Simulation summary

According to rev-vdW-DF2, Ge2Sc4Se3Te5 [R3m] has a formation energy of -0.4 eV per atom.
According to DFT-PBE, ordered AlSb$_{0.25}$P$_{0.75}$ [#215] (remark: without LO-TO splitting) has a highest zone-center phonon of 401 cm⁻¹.
At the DFT-PBE level, L12 SnPt$_3$ [#221] shows a density of states within about 0.2 eV of the Fermi level of 0.297 states/eV per atom and a mean Fermi velocity of 3.103 10⁵ m/s.
According to DFT-PBE, ordered Pd$_2$Ge$_{0.5}$Si$_{0.5}$ [#12] (biaxially strained by -2.4% in the (001) plane) has a density of states within about 0.2 eV of the Fermi level of 0.367 states/eV per atom.
According to RPBE+U, PbMgSe$_2$ [#160] has a lowest optical phonon at the zone centre (negative if imaginary) of 29.55 cm⁻¹.
At the MACE-MPA-0 (machine-learned potential) level, FeSeO4 [Cmcm] (remark: not the ground state; doubtful: it relaxed to a cell whose proportions differ from the given one's by over 8%) shows a bulk modulus of 73 GPa.
According to MACE-MPA-0 (machine-learned potential), Zn3Ga2O6 [R3m] (+3% shear strain between [11-20] and [1-100]) has an energy relative to the unstrained cell of 1.178 meV/atom and a shear stress of 1.084 GPa.
At the DFT-r2SCAN level, ordered GaP$_{0.5}$As$_{0.5}$ [#31] (using the In$_2$PAs cell parameters) shows a mean distance to the nearest neighbour of 2.562 Å and a mean distance from the Ga site to its 4 nearest neighbours of 2.601 Å.
According to MACE-MPA-0 (machine-learned potential), orthorhombic Cs4InVP4 [I222] (+6.75% shear, axes [010] and [100]) has an energy relative to the unstrained cell of 6.942 meV/atom and a shear stress of 0.934 GPa.
At the DFT (LDA) level, ordered Ta$_{0.5}$Nb$_{0.5}$N [#187] (P = 12 GPa) shows a density of states at the Fermi level of 0.179 states/eV per atom and a mean Fermi velocity of 4.903 10⁵ m/s.
According to DFT-r2SCAN, MgSnCdO$_3$ [#25] has a lattice constant a of 3.566 Å, a lattice constant b of 11.79 Å, a lattice constant c of 4.939 Å, a density of 4.854 g/cm³, a mean distance to the nearest neighbour of 2.016 Å and a shortest distance from Mg to its first shell of neighbours of 1.931 Å.
At the DFT-PBE level, cubic perovskite barium zirconate (biaxially strained by +3% in the (001) plane) shows a density of 5.781 g/cm³, a mean distance to the nearest neighbour of 2.311 Å, a shortest distance from Zr to its first shell of neighbours of 2.087 Å, a longest distance from Zr to its first shell of neighbours of 2.182 Å and a strain normal to the (001) plane of -1.486 %. Experiment gives unstrained BaZrO3 (cubic, Pm-3m) a density of 6.26 g/cm³ (theoretical density).
According to DFT-r2SCAN, VFeRu$_2$ [#225] (using the Ru$_2$FeSn cell parameters) has a magnetic moment of 1.2 μB per atom.
According to DFT-r2SCAN, B1 cadmium telluride has a volume of 28 Å³ per atom. Measurements on CdTe (F-43m) find a volume of 34.01 Å³/atom (diffraction).
According to rSCAN, Mo$_3$Si$_5$C$_8$ [#156] (biaxially strained by -0.75% in the (0001) plane) has a density of states within about 0.4 eV of the Fermi level of 0.376 states/eV per atom.
According to DFT-PBE, SnTaS$_2$ [#194] has a volume of 21 Å³ per atom. Experiment gives it a volume of 20.49 Å³/atom (diffraction).